crystal, symmetry, case, functional, remark, calculated E_g^dir [eV], experiment
HCdOBr, P6_3mc, -, GW (G0W0 from PBE), -, 3.252, -
ordered Ga0.5Sc0.5N, P-4m2, on the lattice of GaAlN2, PBE+D3(BJ), -, 3.386, -
Tl6TeO6, R-3, "+2.25% uniaxial strain along [1-100], other dimensions held", r2SCAN, -, 1.920, -
TiHf2SiO8, I-4m2, +2.4% shear strain between [110] and [001], PBE, -, 3.754, -
ordered Mg0.5Zn0.5SnO3, Cm, on the lattice of ZnCdSn2O6, PW91, -, 1.520, -
SnSc2BaO6, R32, -, r2SCAN, -, 1.740, -
InGaN2, P-4m2, +4.5% uniaxial strain along [001], GW (G0W0 from PBE), -, 0.705, "In0.5Ga0.5N (alloy, wurtzite, P63mc): band gap 1.75 eV (film, 295 K, optical absorption)"
NbTaO5, Pm, +3% biaxial strain in the (001) plane, GW (G0W0 from PBE), -, 2.974, -
GaAl5P6, P31m, -, HSE06, -, 2.951, -
ordered Hg0.5Zn0.5Cl2, -, "2D slab, +1.5% uniaxial strain in its plane, at right angles to a shortest lattice vector", HSE06@PBE, -, 3.857, -
ordered W0.5Mo0.5O3, Pm, +1.5% shear strain between [100] and [010], HSE06@PBE, -, 3.900, -
Mg2SiO4, I4/mmm, at 2.5 GPa, GW (G0W0 from PBE), -, 6.632, "Mg2SiO4 (forsterite, olivine, Pnma) at ambient pressure: band gap 8.8 eV (approximate)"
rutile MgF2, P4_2/mnm, -, GW (G0W0 from PBE), -, 11.40, band gap 12.2 eV
GeSi2N4, R3m, -, HSE06@PBE, -, 3.948, -
ZrGeO4, I-4m2, -, GW (G0W0 from PBEsol), -, 4.904, -
PAsO4, Pnma, -, PBE+D3(BJ), -, 4.907, -
ordered YIn0.5Ga0.5O3, P-6m2, +2% biaxial strain in the (0001) plane, PBE0@PBE, -, 4.974, -
AlInScN3, P3m1, -, r2SCAN, -, 1.997, -
beta-AlGaO3, -, -, PBE0@PBE, -, 6.088, "AlGaO3 (alloy, R-3c): band gap 6.45 eV (film, XPS energy-loss onset)"
Ta2O5, Pmm2, +3% uniaxial strain along [010], WC, -, 2.611, "unstrained Ta2O5 (Amm2): band gap 4.0 eV (powder, diffuse reflectance)"
InAl2Sb3, P3m1, -, HSE06@PBE, -, 1.376, -
SnSi5C6, P3m1, -, HSE06@PBE, -, 3.539, -
Zr2PbBaO6, Amm2, -2.4% biaxial strain in the (001) plane, HSE06@PBE, -, 5.084, -
Rb4ZrSe4, P-43m, -1% biaxial strain in the (110) plane, HSE06@PBE, -, 3.674, -
ordered Sc0.5In0.5N, P-6m2, -, PBEsol, -, 0.600, -
Sn3GeSi2N8, Pm, +1.5% biaxial strain in the (100) plane, PBE, -, 1.032, -
SnPbS2, R3m, -, rev-vdW-DF2, -, 0.897, -
H2Sb2HfO6, P-3m1, at 3 GPa, r2SCAN+rVV10, -, 3.604, -
ordered Ga0.75Al0.25As0.5Sb0.5, Pmm2, -, AM05, doubtful: the gap is so narrow that the bands may be crossed or inverted, 0.111, -
NaCl-type NaH, -, "+2% biaxial strain in the (001) plane, other dimensions held", HSE06, -, 5.662, -
CuNa2LiS2, P-6m2, -, HSEsol, -, 1.833, -
ordered AlP0.5Sb0.5, P-4m2, -, PBE+D3, -, 0.605, -